First-principles data

GeSb₂Se₄ in No. 119, at 1.5 GPa by PET-MAD-S 1.6 (machine-learned potential) => V/N 25.6 A^3/atom
hcp Fe, +1.5% (0001) biaxial strain by r²SCAN+rVV10 => V/N 10.0 A^3/atom [measured: unstrained Fe (Im-3m): volume = 11.76 Å³/atom (298 K, diffraction)]
MoSi2-type Au2Al in I4/mmm, -3% uniaxial strain along [001] by r²SCAN => V/N 16.4 A^3/atom
In₂Ga₃N₅ in No. 160 by PET-OMat-S+D3(BJ) (machine-learned potential) => V/N 13.2 A^3/atom